Calculations on Ti2CuNi3Al2 (#115) with EAM (force field) yield a C11 of 167.3 GPa, a C12 of 34.63 GPa, a C13 of 101.5 GPa, a C33 of 98.42 GPa and a C44 of 65.79 GPa. Calculations on Zn2SnGeN4 (#82) (+1% uniaxial strain along [001]) with r2SCAN meta-GGA yield a calculated min. direct gap of 1.131 eV. With HSE06 hybrid DFT, we obtain for MgZrZn (#129) an enthalpy of formation of -0.13 eV atom⁻¹. With PET-OMat-S (machine-learned potential), we obtain for InGaAl2Sb3As (#8) an average volume per atom of 29.8 Å^3/atom. Calculations on In5P2As2Sb (#8) with optPBE-vdW yield an average volume per atom of 29.9 Å^3/atom. With DFT-LDA, we obtain for zinc-blende SiGe (+3.6% uniaxial strain along [001], other dimensions held) an elastic strain energy of 11.78 meV/atom and a uniaxial normal stress (compression negative) of 4.977 GPa. Calculations on YAuSSe (Cmm2) with r2SCAN meta-GGA (remark: without LO-TO splitting) yield a highest Γ-point phonon frequency of 296 cm⁻¹. With DFT (PBEsol), we obtain for strontium peroxide (SrO2) (#63) (+1% biaxial strain in the (001) plane) a static relative permittivity of 7.1. With optB88-vdW, we obtain for Li2AlGaI8 (C2) (-0.75% uniaxial strain along [001]) a calculated min. direct gap of 2.671 eV. With r2SCAN meta-GGA, we obtain for VPbO2 (#166) (remark: doubtful: the cells may be in different spin or electronic states, so their differences needn't come from the stated change) an electronic density of states near the Fermi level (within about 0.2 eV) of 0.500 states/eV per atom, an avg. Fermi velocity vF of 3.112 10⁵ m/s and a spin polarization near EF of 85.27 %. With PBEsol+DMFT, we obtain for vanadium dioxide (VO2) (#225) a largest lasting magnetic moment of any d shell in the paramagnetic regime of 1.009 μ_B and a maximum instantaneous local moment of a d shell of 1.552 μ_B. With PET-OMAD-S (machine-learned potential), we obtain for CuTi2Sb2P (#8) (remark: doubtful: it relaxed to a cell whose proportions differ from the given one's by over 8%) an enthalpy of formation of -0.40 eV atom⁻¹. With r2SCAN+D3(BJ)-ATM, we obtain for Ta6W4CuRh (I4/mmm) an average volume per atom of 16.3 Å^3/atom. Calculations on cesium dichloroiodide (CsICl2) (#166) with r2SCAN0 yield an average volume per atom of 35.8 Å^3/atom. Experiment gives it a volume of 35.27 Å³/atom (diffraction). With PET-OMAD-S (machine-learned potential), we obtain for TaIrCu (#63) an enthalpy of formation of -0.39 eV atom⁻¹. With r2SCAN+rVV10, we obtain for Mg2NiAl3 (P63/mmc) an average volume per atom of 16.0 Å^3/atom.